Computed values

| crystal | space group | case | method | remark | result | experimental value |
|---|---|---|---|---|---|---|
| TiNb5 | Cmmm | - | r2SCAN | - | resistivity at 300 K of a square wire 8 nm wide in r2SCAN, with any correction for spin-orbit coupling 37.4 μΩ cm; Drude lifetime of the electrons at 300 K in r2SCAN, with any correction for spin-orbit coupling 3.0 fs; phonon-limited resistivity at 77 K by Ziman's formula 7.26 μΩ cm; plasma energy in r2SCAN, with any correction for spin-orbit coupling 6.28 eV; rise of the phonon-limited resistivity with temperature at 300 K in r2SCAN, with any correction for spin-orbit coupling 0.354 % per K; ratio of the highest to the lowest resistivity by direction in r2SCAN, with any correction for spin-orbit coupling 1.49 | - |
| CsAsTe2(010) | P21/c | - | r²SCAN+rVV10 | - | surface energy 0.25 J/m2 | - |
| Ca16Zr9Ta7O41N7 | P1 | - | r2SCAN | - | net magnetic moment 0.00 μB/atom | - |
| YScSe3 | Pnma | - | DD-r²SCANH with spin-orbit coupling | - | calculated band gap 2.19 eV | - |
| SrY2Si3O10 | P-1 | - | the Bethe-Salpeter equation for an X-ray absorption spectrum (on r²SCAN's bands) | at one of O's 10 sites | cross-section at the first peak of the O K edge by the Bethe-Salpeter equation 1.49 Mb | - |
| LiCuIn2Te4 | I-4 | - | derived from AMSET without the carriers' screening of phonons (r²SCAN's bands fitted to HSE06's, with spin-orbit coupling), and from the phonons' Boltzmann equation (r²SCAN+rVV10) | - | peak figure of merit with holes at 600 K for the lattice scaled from 300 K 0.335 | - |
| Ta6GaC4 | Cmcm | - | r2SCAN | - | bulk modulus 263 GPa | - |
| SnSe2 | R-3m | - | r²SCAN+rVV10 | - | shear modulus 18 GPa; Young's modulus 46 GPa | - |
| Sc2Fe3Co | R-3m | - | r²SCAN, with independent particles | - | film's extinction coefficient k at 365 nm 2.95; film's refractive index n at 365 nm 2.27 | - |
| pyroxene-type BiGaO3 | - | - | r²SCAN+rVV10 | - | lattice thermal conductivity in its best direction at 300 K by the Boltzmann equation in r2SCAN 3.77 W/(m K) | - |
| lacunar spinel GaV4Se8 | F-43m | - | r2SCAN | - | net magnetic moment 0.38 μB/atom | GaV4Se8 (rhombohedral distorted lacunar spinel, R3m): saturation moment per atom 0.06538 μB (1.8 K, SQUID magnetometry) |
| LiNO3 | R-3c | - | r²SCAN+rVV10 | - | density 2.48 g/cm³; energy above competing phases -278 meV/atom; cohesive energy 4.08 eV/atom | density 2.31 g/cm³ |
| DyMn2O6 | P-31m | - | r2SCAN | 4f moments left out | net magnetic moment 0.56 μB/atom | - |
| Bi4Te5S | Cm | - | rev-vdW-DF2 | - | volume 33.5 Å³/atom | - |
| AgMgGaSe3 | Cm | - | HSE06 | - | net magnetic moment 0.00 μB/atom | - |
| Ba3OTe2 | P4/nmm | wavelength: 248, thickness: 2000, diameter: 80, bias: 5, gap: HSE06, bands: semilocal | a photodiode's simulation (drift-diffusion, with HSE06's gap and AMSET on r²SCAN's bands) | - | photodiode bandwidth 1.48 GHz; quantum efficiency at 248 nm 100 %; bandwidth-efficiency product 1.48 GHz; saturation current density 124.8 A/cm² | - |
| Nd2EuS4 | I-42d | - | r²SCAN+rVV10 | - | volume 22.6 Å³/atom | - |
| TaMo3Ga2C2(01-11) | P3m1 | - | r2SCAN | - | surface energy 2.02 J/m2 | - |
| MgHg2CdTe4 | I-42m | - | r²SCAN+rVV10 with independent particles and G0W0's gap, where absorption reaches 1 per μm | - | photon energy at which absorption reaches 1 per μm 1.32 eV | - |
| Ca14CdZnO16 | Pmmm | - | r²SCAN+U | - | formation energy -3.05 eV/atom | - |
| ScTiGe4(110) | Amm2 | - | r2SCAN | - | surface energy 1.21 J/m2 | - |
| Ba2IrAu | P21/m | - | G0W0@r²SCAN | - | lifetime of electrons at 2 eV by G0W0 3.3 fs; inelastic mean free path of electrons at 2 eV by G0W0 0.9 nm; inelastic mean free path of electrons at 5 eV by G0W0 0.4 nm; lifetime of holes at 2 eV by G0W0 5.0 fs; inelastic mean free path of holes at 2 eV by G0W0 1.0 nm | - |
| Mn6FeCo5 | Immm | - | Meep, on r²SCAN | - | contrast of the mask's dense lines 92.9 %; mask's difference in best focus between two pitches 13.4 nm | - |
| Ge3TeSe2 | P3m1 | - | optB86b-vdW | - | calculated band gap 0.50 eV | - |